ErAu₂ intermetallic (#139)
functional: r2SCAN meta-GGA
cell volume per atom: 20.2 A^3/atom
measured: volume = 19.94 Å³/atom (diffraction)